{"compound": "C5H3N2S2", "space_group": "P21", "method": "r2SCAN+rVV10", "computed least direct gap [eV]": 0.72}
{"compound": "Sn4OS3", "space_group": "Pmn21", "method": "HSE06", "computed least direct gap [eV]": 1.78, "computed band gap with spin-orbit coupling [eV]": 1.04, "computed least direct gap with spin-orbit coupling [eV]": 1.74}
{"compound": "C4H5N5O4", "space_group": "Pc", "method": "HSE06", "computed least direct gap [eV]": 2.47, "computed band gap with spin-orbit coupling [eV]": 2.45}
{"compound": "Pb2MoO5", "space_group": "C2/m", "method": "HSE06", "computed least direct gap [eV]": 4.07, "computed band gap with spin-orbit coupling [eV]": 3.71, "computed least direct gap with spin-orbit coupling [eV]": 4.00, "observed": "band gap = 4.25 eV (single crystal, optical absorption edge)"}
{"compound": "C18H10Cl2N2O", "space_group": "P-1", "method": "HSE06", "computed least direct gap [eV]": 3.88, "computed band gap with spin-orbit coupling [eV]": 3.88}
{"compound": "CoSc2IO8", "space_group": "Cmmm", "method": "HSE06", "computed least direct gap [eV]": 3.26, "computed band gap with spin-orbit coupling [eV]": 3.23}
{"compound": "Ba2PaWO6", "space_group": "Fm-3m", "method": "HSE06", "computed least direct gap [eV]": 1.63}
{"compound": "SRO (SrRuO3)", "space_group": "C2/c", "method": "HSE06", "computed least direct gap [eV]": 1.14}
{"compound": "RbAgPuCl6", "space_group": "P-31c", "method": "HSE06", "computed least direct gap [eV]": 1.85}
{"compound": "ErYO2Br2", "space_group": "P4mm", "method": "HSE06", "remark": "4f levels left out", "computed least direct gap [eV]": 5.58}
{"compound": "Cr3(P2O7)2", "space_group": "P-1", "method": "HSE06", "computed least direct gap [eV]": 3.39}
{"compound": "InSiSe", "space_group": "R-3m", "method": "GW (G0W0 from r2SCAN)", "computed least direct gap [eV]": 1.59, "quasiparticle weight at valence top": 0.77, "quasiparticle weight at conduction bottom": 0.79, "computed band gap with spin-orbit coupling [eV]": 1.57, "computed least direct gap with spin-orbit coupling [eV]": 1.57}
{"compound": "K3AuBr2", "space_group": "I4/mmm", "method": "HSE06", "computed least direct gap [eV]": 3.60, "computed band gap with spin-orbit coupling [eV]": 3.44, "computed least direct gap with spin-orbit coupling [eV]": 3.53}
{"compound": "La2CuAlS5", "space_group": "Cmc21", "method": "HSE06", "computed least direct gap [eV]": 2.10, "computed band gap with spin-orbit coupling [eV]": 1.86}
{"compound": "RBBF (RbBe2(BO3)F2)", "space_group": "R-3c", "method": "r2SCAN", "computed least direct gap [eV]": 6.74, "observed": "RbBe2(BO3)F2 (R32): optical gap = 7.75 eV (UV absorption edge)"}
{"compound": "CoFe(PO4)F", "space_group": "Cc", "method": "HSE06", "computed least direct gap [eV]": 3.57}